Simulation summary

| Crystal | Space group | Case | Theory | Remark | Result | experiment |
|---|---|---|---|---|---|---|
| hexagonal Zr4In3 | P6/mmm, no. 191 | - | PBEsol | - | mass density 7.823 g cm⁻³; ⟨dNN⟩ 2.845 Å; a 5.669 Å; lattice constant c 5.409 Å; average Zr-site bond length (first coordination sphere) 3.275 Å | - |
| SrTe | P63/mmc | +1.2% uniaxial strain along [11-20] | r2SCAN+D3(BJ) | - | calculated minimum direct band gap 2.503 eV | unstrained SrTe (Fm-3m): smallest direct gap 3.6 eV (optical spectroscopy) |
| orthorhombic CsPbBr3 | Cmcm, no. 63 | - | vdW-DF-cx | doubtful: it includes the strain energy of another functional's geometry | ΔHf -1.53 eV atom⁻¹ | - |
| rhombohedral Ga5P2Sb3 | R3m, no. 160 | - | r2SCAN | - | ΔHf -0.26 eV atom⁻¹ | - |
| Cd4ZnSe2Te3 | Imm2 | - | HSE06 | - | calculated energy band gap 1.38 eV | - |
| hexagonal La2O3 | P-3m1 | +1.5% uniaxial strain along [1-100], other dimensions held | r2SCAN0 | - | calculated energy band gap 6.28 eV | unstrained La2O3 (P-3m1): band gap 6.0 eV (indirect, approximate) |
| rhombohedral MgZnO2 | R3m, no. 160 | -1.5% biaxial strain in (0001), no Poisson relaxation | r2SCAN | - | energy difference ΔE with respect to the unstrained lattice 5.933 meV atom⁻¹; mean biaxial stress (tension positive) -5.281 GPa | - |
| TiSiC2 | R3m | - | SevenNet-l3i5 (machine-learned potential) | - | polycrystalline shear modulus in the Voigt-Reuss-Hill approximation 53.92 GPa; Young's modulus E in the Hill approximation 145.1 GPa; C11 287.5 GPa; C12 111.6 GPa; C13 87.83 GPa; C33 262.2 GPa | - |
| wurtzite AlSb | - | biaxially strained by +1.5% in the (0001) plane | PBEsol+D3 | - | calculated minimum direct band gap 0.803 eV | unstrained AlSb (phase not stated): smallest direct gap 2.3 eV (0 K, at zone centre) |
| orthorhombic In3AlPAs3 | Pmm2, no. 25 | - | r2SCAN | without LO-TO splitting | highest phonon wavenumber at q = 0 (without LO–TO splitting) 377 cm^-1 | - |
| orthorhombic BaMgSe2 | Pmmn, no. 59 | - | r2SCAN | - | mean atomic volume 28.9 Å^3/atom | - |
| orthorhombic Sr2Li2AsPO8 | Amm2, no. 38 | - | HSE06 | - | calculated minimum direct band gap 5.637 eV | - |
| hexagonal Hf2Ti2Al3 | P6/mmm, no. 191 | - | LDA | - | density of states within about 0.4 eV of the Fermi energy 0.598 states/eV per atom | - |
| CaLaS2 | P4/mmm | - | PET-OMAD-S (machine-learned potential) | - | polycrystalline shear modulus in the Voigt-Reuss-Hill approximation 37.89 GPa; Young's modulus E in the Hill approximation 96.12 GPa; C11 118.1 GPa; C12 72.30 GPa; C13 19.65 GPa; C33 163.2 GPa | - |
| orthorhombic VMoSi | Ima2, no. 46 | at the lattice parameters of TiMoSi | PBEsol | - | density of states within about 0.2 eV of the Fermi energy 1.028 states/eV per atom; Drude plasma energy ħω_p averaged over directions 3.523 eV; directionally averaged resistivity–mean free path product 11.27 10⁻¹⁶ Ω m² | - |
| monoclinic PbNb2O6 | C2/m, no. 12 | biaxially strained by -1.5% in the (001) plane | ωB97X | - | calculated minimum direct band gap 9.114 eV | - |